First-principles data

MgLa<sub>3</sub>N (Pmmm) by DFT-PBEsol => Θ<sub>D</sub> (elastic) 217.5 K
delta-SnAu (P6<sub>3</sub>/mmc) by DFT-PBEsol => Θ<sub>D</sub> (elastic) 168.6 K
Ba2Pt6Si (C2/m) by DFT-PBEsol => Θ<sub>D</sub> (elastic) 222.6 K
Mg<sub>3</sub>RuPd<sub>2</sub>InGa<sub>2</sub> (Amm2) by DFT-PBEsol => Θ<sub>D</sub> (elastic) 310.5 K
Ta<sub>2</sub>Mo<sub>5</sub> (C2/m) by hybrid DFT (HSE06) => Θ<sub>D</sub> (elastic) 408.5 K
Ca2Se3 (P-1) by DFT-PBEsol => Θ<sub>D</sub> (elastic) 241.8 K
Cr<sub>3</sub>W<sub>2</sub> (C2/m) by DFT-PBEsol => Θ<sub>D</sub> (elastic) 445.9 K
La4RuAg3 (Pmm2) by DFT-PBEsol => Θ<sub>D</sub> (elastic) 156.2 K
In<sub>5</sub>GaP<sub>3</sub>As<sub>3</sub> (Cm) by MACE-MPA-0 (machine-learned potential) => Θ<sub>D</sub> (elastic) 255.9 K
CsKCa<sub>2</sub>Sb<sub>2</sub> (P4mm) by LDA+SOC => Θ<sub>D</sub> (elastic) 154.4 K
SrMgAl<sub>4</sub> (P6/mmm) by DFT-PBEsol => Θ<sub>D</sub> (elastic) 356.6 K
CaRhO<sub>6</sub>Br (P312) by DFT (r2SCAN) => Θ<sub>D</sub> (elastic) 503.3 K
In<sub>2</sub>CrO<sub>6</sub> (I-42m) by DFT-PBEsol => Θ<sub>D</sub> (elastic) 417.7 K
Hf2Zr4MnSn2 (Amm2) by DFT-PBEsol => Θ<sub>D</sub> (elastic) 286.4 K
Ga<sub>5</sub>AlN<sub>6</sub> (Pmm2) by PET-OMat-S (machine-learned potential) => Θ<sub>D</sub> (elastic) 651.0 K
HfRhSn (Pnma) by DFT (r2SCAN) => Θ<sub>D</sub> (elastic) 264.7 K
Zr<sub>3</sub>Bi<sub>2</sub>As (Cmcm), constrained to the Zr<sub>3</sub>Bi<sub>2</sub>Sb lattice by DFT (r2SCAN) => Θ<sub>D</sub> (elastic) 275.6 K
Li<sub>2</sub>Lu<sub>2</sub>Pd<sub>2</sub>SnSi (R3m) by DFT-PBEsol => Θ<sub>D</sub> (elastic) 306.7 K
HfCu<sub>2</sub>Zn (P4/mmm), constrained to the TiCu<sub>2</sub>Zn lattice by DFT-PBEsol => Θ<sub>D</sub> (elastic) 316.4 K
Mg2Be4Se3Te3 (P3m1) by SG4 => Θ<sub>D</sub> (elastic) 280.6 K
HfMo<sub>2</sub>N<sub>2</sub> (Immm) by DFT (r2SCAN) => Θ<sub>D</sub> (elastic) 433.4 K
CdMgSeTe (R3m) by DFT-PBEsol => Θ<sub>D</sub> (elastic) 184.6 K
AlTaNi<sub>2</sub> (P4/mmm) by DFT (r2SCAN) => Θ<sub>D</sub> (elastic) 404.5 K [measured: AlTaNi2 (Fm-3m): Debye temperature = 299 K (calorimetric, low-temperature specific heat)]
HfNiSi<sub>3</sub> (P2/m) by DFT-PBEsol => Θ<sub>D</sub> (elastic) 483.5 K
Rb<sub>2</sub>ScSbTe<sub>4</sub> (P2/m) by DFT-PBEsol => Θ<sub>D</sub> (elastic) 189.1 K
Ti3MoGa2 (Cmmm) by hybrid DFT (HSE06) => Θ<sub>D</sub> (elastic) 447.9 K
Zr2InTe4 (P2/m) by DFT-PBEsol => Θ<sub>D</sub> (elastic) 183.2 K
AlB2-type tungsten diboride by DFT (r2SCAN) => Θ<sub>D</sub> (elastic) 568.5 K
CaCoIn (Pnma) by DFT-PBEsol => Θ<sub>D</sub> (elastic) 264.1 K
TaRh (P4/mmm) by BEEF-vdW => Θ<sub>D</sub> (elastic) 317.7 K
VAu<sub>2</sub> (P6/mmm) by DFT (r2SCAN) (remark: not the ground state; doubtful) => Θ<sub>D</sub> (elastic) 231.5 K
AsSb (C2/m) by DFT-PBEsol => Θ<sub>D</sub> (elastic) 250.3 K